SnGeSi2O8 (space group Immm), +4.5% shear strain between [001] and [100]
functional: rSCAN
calculated minimum direct band gap: 3.272 eV

wurtzite aluminum antimonide (space group P6_3mc), -4.5% biaxial strain in the (0001) plane
functional: HSE06@PBE
calculated minimum direct band gap: 1.853 eV
expt.: unstrained AlSb (zincblende, F-43m): smallest direct gap 2.39 eV (at zone centre, extrapolated to 0 K)

kieserite-type MgH2SeO5 (space group C2/c)
functional: PBE+D3(BJ)
calculated minimum direct band gap: 3.274 eV

BaSrHf2O6 (space group P4/mmm), +2.4% uniaxial strain along [001]
functional: GGA-PBE
calculated minimum direct band gap: 3.989 eV

PbHgSe2 (space group R3m)
functional: PBE+D3
calculated minimum direct band gap: 0.756 eV

H4MgCdO4, isolated sheet, +1% biaxial strain in its plane
functional: HSE06@PBE
calculated minimum direct band gap: 4.307 eV

Li2TaNbO6 (space group R-3), -3.6% uniaxial strain along [0001], other dimensions held
functional: HSE06@PBE
calculated minimum direct band gap: 4.865 eV

Cd7S5Se2 (space group R3m)
functional: rSCAN
calculated minimum direct band gap: 1.076 eV

CdZnSSe (space group P3m1), at 2 GPa
functional: PBE0
calculated minimum direct band gap: 2.448 eV
expt.: Cd0.5Zn0.5S0.5Se0.5 (wurtzite, P63mc): band gap 2.43 eV (film, 300 K, optical transmission)

Pb2SbI (space group P3m1)
functional: GGA-PBEsol
calculated minimum direct band gap: 0.609 eV

InGaN2 (space group P3m1), -1.5% uniaxial strain along [1-100]
functional: HSE06@PBE
calculated minimum direct band gap: 1.113 eV
expt.: In0.5Ga0.5N (alloy, wurtzite, P63mc): band gap 1.75 eV (film, 295 K, optical absorption)

lead bromide, isolated sheet
functional: revPBE
calculated minimum direct band gap: 3.314 eV